Crystal	Space group	System	experimental value	Theory	Remark	Result
SnSiGe2	Pm	+2% uniaxial strain along [001]	-	DFT (PBEsol)	-	a 7.123 Å; b-axis length 4.102 Å; c-axis lattice parameter 10.26 Å; density ρ 4.854 g/cm^3; average nearest-neighbor distance 2.471 Å; shortest Sn–X distance (X in the first shell) 2.603 Å
ZrSi2-type HfGe$_2$	-	ε$_{biax}$ = -1% in the (001) plane	-	DFT (r2SCAN)	-	longest center-to-vertex distance in the Ge coordination polyhedron 2.852 Å; out-of-plane strain ε$_⊥$ for the (001) orientation 0.621 %
SnO$_2$	C222$_1$, No. 20	-	SnO2 (cassiterite, P42/mnm): density = 6.99 g/cm³ (gem-quality mineral)	DFT (PBEsol)	-	density ρ 3.693 g/cm^3; average nearest-neighbor distance 1.936 Å; a 5.678 Å; b-axis length 9.822 Å; c-axis lattice parameter 9.721 Å; ⟨d$_{NN}$⟩ (Sn site, 4-fold coordination) 1.944 Å
HP3-SiS$_2$	-	(001) plane strained biaxially by +1.5%, remaining dimensions unchanged	-	DFT (r2SCAN)	-	total energy per atom referenced to zero strain 1.529 meV/atom; mean biaxial stress (tension positive) 0.802 GPa
Cu2BiSbTe4	P21/m	-	-	hybrid DFT (HSE06)	-	theoretical band gap E$_g$ 0.51 eV
ordered Ge$_{0.75}$Si$_{0.25}$	R$\bar{3}$m, No. 166	ε$_{biax}$ = +2% in the (0001) plane	-	Tersoff (force field)	-	volume per atom 22.6 Å³/atom
rocksalt NbC	-	-	-	DFT (PBEsol)	-	mean density of states in a window of roughly ±0.2 eV centred on E$_F$ 0.361 states/eV per atom; mean Fermi speed 8.190 10⁵ m/s
alpha-LiMgP	-	uniaxial [110] strain of +0.5%	-	DFT (PBEsol)	-	total energy per atom referenced to zero strain 0.121 meV/atom; uniaxial tensile stress (negative in compression) 0.514 GPa
ZrTi$_5$N$_6$	C2/m, No. 12	ε$_{biax}$ = -2% in the (001) plane	-	PET-OMat-S (machine-learned potential)	-	volume per atom 9.8 Å³/atom
BiSbTe$_3$	-	isolated sheet, +2% equibiaxial in-plane strain	-	DFT-LDA	without LO-TO splitting	top zone-centre optical mode 167 cm^-1
half-Heusler ZrNiSn	-	-	-	PET-OMat-S+D3(BJ) (machine-learned potential)	-	lowest ω$_{opt}$(Γ) (< 0 if imaginary) 202.7 cm^-1
ScBiAl$_2$O$_6$	R3, No. 146	-	-	DFT (PBE)	-	a 5.273 Å; c-axis lattice parameter 13.37 Å; density ρ 6.251 g/cm^3; average nearest-neighbor distance 1.972 Å; shortest O–X distance (X in the first shell) 1.886 Å; longest center-to-vertex distance in the O coordination polyhedron 2.347 Å
AlBN$_2$	P3m1, No. 156	-	-	DFT (PBEsol)	-	theoretical E$_g$^dir 1.618 eV
SnZr2O6	C2	-	-	DFT-LDA	-	electron effective mass 0.87 m_e
Y$_2$Al$_5$N$_7$	R$\bar{3}$m, No. 166	-	-	DFT (PBEsol)	-	hole eff. mass (directional harmonic avg.) 0.434 m_e
FeCo$_9$	Amm2, No. 38	at p = 3 GPa	-	DFT (PBE)	-	net magnetization 1.68 Bohr magnetons per atom
ScTaO$_4$	P$\bar{4}$m2, No. 115	-	-	GW (G₀W₀@PBE)	-	theoretical band gap E$_g$ 3.83 eV
InGaSSe	P-6m2	+0.75% biaxial strain in the (0001) plane	-	PBE+D3(BJ)	-	theoretical E$_g$^dir 0.453 eV
ordered In$_2$Si$_{0.5}$Ge$_{1.5}$O$_7$	R$\bar{3}$m, No. 166	uniaxial [1$\bar{1}$00] strain of -2%	-	DFT (PBE)	-	total energy per atom referenced to zero strain 2.647 meV/atom; uniaxial tensile stress (negative in compression) -4.077 GPa
galena (PbS)	Fm-3m	-	a = 5.94 Å (295 K, synchrotron X-ray powder diffraction), density = 7.5973 g/cm³ (cubic)	r²SCAN+rVV10	-	a 5.946 Å; density ρ 7.558 g/cm^3; average nearest-neighbor distance 2.973 Å; minimum pair distance r$_{min}$ around Pb sites 2.973 Å
Ag$_2$NiSn	Pm, No. 6	-	-	PET-OMat-S (machine-learned potential)	-	bulk modulus B 83 GPa
TiIn	P4/mmm	-	-	PW91	-	volume per atom 19.2 Å³/atom
Al$_4$NAs$_3$	Pmm2, No. 25	-	-	PET-OMat-S (machine-learned potential)	-	θ$_D$ from elastic constants 428.9 K
Ti3W3Al2C4	P-3m1	-	-	PET-OMat-S (machine-learned potential)	-	E$_{form}$ -0.50 eV atom⁻¹